DFT results

## LaTiAl<sub>2</sub>O<sub>6</sub> (I-42m), at 1.5 GPa
DFT-PBE results
a-axis length: 5.208 Å
c-axis length: 7.523 Å
density: 5.480 g/cm^3
average nearest-neighbor distance: 1.983 Å

## YScAlN<sub>3</sub> (C2/m)
DFT-PBE results
a-axis length: 10.70 Å
length of lattice vector b: 3.265 Å
c-axis length: 8.894 Å
density: 4.756 g/cm^3
average nearest-neighbor distance: 2.104 Å
lattice angle β of the conventional cell: 114.2 degrees

## Cs2VF6 (Cmcm)
PBE+U results
a-axis length: 6.290 Å
length of lattice vector b: 15.05 Å
c-axis length: 7.464 Å

## BaSrHf2O6 (Pmm2), +1% biaxial strain in the (100) plane
DFT-PBE results
a-axis length: 4.160 Å
length of lattice vector b: 8.443 Å
c-axis length: 4.221 Å
density: 7.593 g/cm^3
lattice strain Δd/d<sub>0</sub> of the (100) planes: -0.468 %

## IrNi<sub>3</sub>Si<sub>8</sub> (R-3m)
DFT-PBE results
a-axis length: 3.909 Å
c-axis length: 38.12 Å
density: 5.856 g/cm^3
average nearest-neighbor distance: 2.365 Å
smallest first-neighbour distance of iridium: 2.432 Å
maximum distance from Ir to its first-shell neighbors: 2.472 Å

## ordered Ge<sub>0.25</sub>Si<sub>0.75</sub> (R3)
DFT-PBE results
a-axis length: 6.747 Å
c-axis length: 19.31 Å
density: 3.079 g/cm^3
average nearest-neighbor distance: 2.376 Å

## LiMnHf<sub>2</sub>F<sub>11</sub> (Cm)
PBE+U results
a-axis length: 8.941 Å
length of lattice vector b: 6.805 Å
c-axis length: 7.832 Å
lattice angle β of the conventional cell: 116.5 degrees

## BaZrO2Se (P4/mmm), at 10 GPa
DFT-PBEsol results
a-axis length: 4.175 Å
c-axis length: 5.097 Å
density: 6.345 g/cm^3
average nearest-neighbor distance: 2.353 Å
smallest first-neighbour distance of selenium: 2.548 Å
maximum distance from Se to its first-shell neighbors: 2.548 Å

## Ce<sub>2</sub>SnS<sub>5</sub> (Pbam), +1% biaxial strain in the (100) plane
DFT (LDA) results
a-axis length: 7.402 Å
length of lattice vector b: 11.08 Å
c-axis length: 4.001 Å
density: 5.661 g/cm^3
average nearest-neighbor distance: 2.661 Å
smallest first-neighbour distance of sulfur: 2.581 Å

## 1T-SnSe<sub>2</sub> (P-3m1), at 4 GPa
PBE+D3(BJ) results
a-axis length: 3.792 Å
density: 6.571 g/cm^3
average nearest-neighbor distance: 2.706 Å
smallest first-neighbour distance of selenium: 2.706 Å
maximum distance from Se to its first-shell neighbors: 2.706 Å
relative volume variation: -8.931 %
experimental value: SnSe2 (CdI2 type (C6), P-3m1) at ambient pressure: a = 3.811 Å; SnSe2 (trigonal, P-3m1) at ambient pressure: density 6.01 g/cm³

## ordered Cd<sub>0.5</sub>Zn<sub>0.5</sub>Te (P3m1)
DFT-PBEsol results
a-axis length: 4.422 Å
c-axis length: 7.325 Å
density: 5.798 g/cm^3
average nearest-neighbor distance: 2.679 Å

## Zr8CoPd2Cd (P4/mmm)
DFT-PBE results
a-axis length: 3.260 Å
c-axis length: 23.06 Å

## Ti3Ni3Al2 (Pm), +2% biaxial strain in the (001) plane
DFT-PBEsol results
a-axis length: 5.162 Å
length of lattice vector b: 4.253 Å
c-axis length: 5.259 Å
density: 5.740 g/cm^3
average nearest-neighbor distance: 2.532 Å
smallest first-neighbour distance of aluminum: 2.497 Å

## alpha-SnS (Pnma), +1.5% biaxial strain in the (100) plane
rev-vdW-DF2 results
a-axis length: 11.22 Å
length of lattice vector b: 4.084 Å
c-axis length: 4.382 Å
density: 4.988 g/cm^3
average nearest-neighbor distance: 2.651 Å
smallest first-neighbour distance of tin: 2.651 Å
experimental value: SnS (orthorhombic, Pnma): a = 4.329 Å (a, setting, XRD, on the paper's own axes); unstrained SnS (Pnma): density 5.08 g/cm³ (288 to 298 K)

## TiVO<sub>4</sub> (I-4m2), -3.6% uniaxial strain along [001]
DFT-PBE results
a-axis length: 3.808 Å
c-axis length: 9.232 Å
density: 4.040 g/cm^3
average nearest-neighbor distance: 1.931 Å
smallest first-neighbour distance of titanium: 1.941 Å
maximum distance from Ti to its first-shell neighbors: 2.000 Å

## Ca2TiMnO6 (P4/mmm), at 8 GPa
DFT (LDA) results
remark: not the ground state
a-axis length: 3.711 Å
c-axis length: 7.368 Å
density: 4.566 g/cm^3
average nearest-neighbor distance: 1.981 Å
smallest first-neighbour distance of oxygen: 1.795 Å
maximum distance from O to its first-shell neighbors: 1.889 Å